compound  symmetry  case  functional  remark  result  measured
O1 Pb3 Zr5  P63/mcm, #193  -  r2SCAN  -  crystal density 9.84 g/cm3; signed distance to the hull of all other phases (positive above) 39 meV per atom; energy of cohesion 5.32 eV/atom; total density of states (TDOS) at EF 0.60 per eV per atom  -
CuNO3  Cc  -  r2SCAN+U+rVV10  -  formation enthalpy -0.38 eV/atom  -
Ge1 In2 S4  Imma, #74  (211) slab  r2SCAN+rVV10  perhaps lowered by a distortion  E_surf 0.41 J m-2  -
La18 O42 Po1 Ta4 Th1  Cm, #8  ISPIN = 1  r2SCANh  -  calculated band-gap energy 2.63 eV  -
C1 O2  R-3c, #167  -  r2SCAN+rVV10  -  cell volume per atom 13.5 Å3/atom  C1 O2 (Pa-3): volume = 14.82 Å³/atom (150 K, diffraction)
Cd1 Hg2 S4 Zn1  P2, #3  -  an optimally tuned hybrid (PBE-based)  -  tuned short-range Hartree–Fock exchange fraction 34.0 %; position variance ⟨r²⟩ − ⟨r⟩² of the tuning Wannier function 2.48 Å²  -
Cd6 Cs2 S7  P42nm, #102  (110) slab  r2SCAN+rVV10  -  E_surf 0.46 J m-2  -
Cl2 Cs1 Tb1 Te1  Pnma, #62  (101) slab, against: Si  band alignment (HSE06, as a correction to r2SCAN+rVV10)  4f levels left out  HSE06 conduction band offset at the most stable surface relative to Si 2.00 eV; HSE06 hole injection barrier from silicon at the most stable surface -0.54 eV; HSE06 carrier barrier min(ΔEc, ΔEv) from Si -0.54 eV  -
β-NaFeO2-type MgSiN2  -  (100) slab  r2SCAN  -  r2SCAN E_ads(CH4, molecular) -0.23 eV  -
Mn1 O8 Ti3  C2/m, #12  -  HSE06  -  formation enthalpy -2.76 eV/atom  -
Hg5 K9 Te5 Tl1  I-4, #82  -  r2SCAN  -  magnetic moment per atom 0.00 μ_B/atom  -
TlBO2  R-3c  -  r2SCAN  -  formation enthalpy -1.93 eV/atom  -
Au1 O2 Rb1  Cmcm, #63  gap: G0W0  the Bethe-Salpeter equation (on r2SCAN's bands)  -  BSE binding energy of the lowest singlet exciton 2.108 eV; offset above S1 of the lowest singlet exciton that is not optically dark 767 meV; E(S1) − E(T1) 437.6 meV  -
BeSi4O9  C2  -  a search for surface states (r2SCAN)  may differ on a face or cut of like energy  calculated total in-gap energy width of surface states 0.73 eV; calculated in-gap extent of occupied surface states above the bulk VBM 0.33 eV; calculated extent of unoccupied surface states into the band gap 0.40 eV  -
Al1 Ge1 O6 Sb1  P42nm, #102  (110) slab  r2SCAN+rVV10  -  semilocal IP 8.32 eV; CBM depth below vacuum (semi-local functional) 5.50 eV  -
Ni6V2O9  P-1  (21-1) surface  r2SCAN  -  E_surf 1.18 J m-2  -